Simulation summary

Compound  Space group  System  Functional  Remark  Result  observed
RuSi4P4  P1  -  r2SCAN  -  theoretical max. energy gap near EF 1.653 eV; theoretical energy gap between occupied and unoccupied states 1.653 eV  band gap 1.9 eV (powder, diffuse reflectance)
Zn4SSe3  I-42m  phosphorus on the selenium site (site 2 of 2), 1 in 12  HSE06  -  theoretical max. energy gap near EF 2.521 eV; theoretical energy gap between occupied and unoccupied states 0.000 eV  -
MgCd5S5Se  P3m1  -  mBJ  -  theoretical max. energy gap near EF 2.265 eV; theoretical energy gap between occupied and unoccupied states 2.265 eV  -
GaAl3As2Sb2  P-4m2  neutral gallium vacancy, 32-atom cell  r2SCAN  -  theoretical max. energy gap near EF 0.753 eV; theoretical energy gap between occupied and unoccupied states 0.000 eV  -
SrAg2SnS3Se  P1  neutral Ag vacancy (site 1 of 2), 32-atom cell  HSE06  -  theoretical max. energy gap near EF 1.098 eV; theoretical energy gap between occupied and unoccupied states 0.000 eV  -
Ca3Mg2Cu2P4  P-3m1  neutral copper vacancy, 33-atom cell  PBEsol+D3  -  theoretical max. energy gap near EF 0.387 eV; theoretical energy gap between occupied and unoccupied states 0.000 eV  -
In3AlAs4  P3m1  neutral In-on-Al antisite, 32-atom cell  HISS  -  theoretical max. energy gap near EF 1.155 eV; theoretical energy gap between occupied and unoccupied states 1.155 eV  -
Rb2CoI4  P21/m  neutral iodine vacancy (site 1 of 3), 28-atom cell  HSE06  doubtful  theoretical max. energy gap near EF 1.447 eV  -
ScAlTiO5  Cmc21  -  r2SCAN  -  theoretical max. energy gap near EF 3.651 eV; theoretical energy gap between occupied and unoccupied states 3.651 eV  -
Mg2Al3GaO8  Cm  neutral aluminum vacancy (4-fold site), 56-atom cell  DD-PBE0  -  theoretical max. energy gap near EF 4.020 eV; theoretical energy gap between occupied and unoccupied states 3.071 eV; net spin magnetic moment per cell 3 Bohr magnetons; maximum site-projected spin moment 0.730 Bohr magnetons  -
La2S2Po  P-3m1  bismuth on the polonium site, 1 in 6  r2SCAN  -  theoretical max. energy gap near EF 1.310 eV; theoretical energy gap between occupied and unoccupied states 0.000 eV  -
YAgSeTe  Cmm2  neutral yttrium vacancy (next to 4 Se and 2 Te), 32-atom cell  HSE06  -  theoretical max. energy gap near EF 0.977 eV; theoretical energy gap between occupied and unoccupied states 0.000 eV  -